DFT results

| Compound | Symmetry | Method | Remark | Enthalpy of formation [eV atom⁻¹] | experiment |
|---|---|---|---|---|---|
| L21 AlHfNi2 | - | MS2 | - | -0.59 | formation enthalpy -232.8 kJ/mol, or -0.6032 eV/atom (high-temperature direct synthesis calorimetry) |
| lithium hexafluorozirconate | P-31m | PBE | - | -3.42 | - |
| beryllium sulfate | I-4 | r²SCAN | - | -1.96 | formation enthalpy -288.05 kcal/mol, or -2.0818 eV/atom (α, 298 K) |
| orthorhombic palladium monogermanide | - | r2SCAN+D3 | - | -0.43 | - |
| CuNd2BaO5 | P4/mbm | PBEsol | - | -2.65 | - |
| Heusler SnZrNi2 | - | vdW-DF3-opt2 | - | -0.54 | - |
| LiV3O8 | P21/m | HSE06 | - | -2.36 | - |
| Cr5Si3 | I4/mcm | r²SCAN | - | -0.19 | formation enthalpy -50.5 kcal/mol (298 K) |
| cesium manganese bromide | P63/mmc | HSE06 | - | -1.63 | - |
| InSb2S4Cl | C2/m | RPBE | it relaxed far from the starting structure | -0.43 | - |
| potassium sulfide | Fm-3m | r2SCAN0 | - | -1.29 | formation enthalpy -380.6 kJ/mol (powder, 298.15 K, National Bureau of Standards selected value from evaluated thermochemical measurements) |
| beta-cadmium tellurite | - | BEEF-vdW | - | -1.13 | CdTeO3 (phase not stated): formation enthalpy -645.6 kJ/mol (crystalline) |
| A15 trivanadium silicide | Pm-3n | HSE06 | - | -0.54 | formation enthalpy -154.9 kJ/mol (cubic) |
| cubic cobalt(II) oxide | Fm-3m | BLYP | - | -0.70 | formation enthalpy -238.4 kJ/mol |
| Cr2(SO4)3 | R-3 | HSEsol | - | -1.79 | formation enthalpy -695.7 kcal/mol (298 K) |
| B20 RuGe | - | LAK | - | -0.28 | - |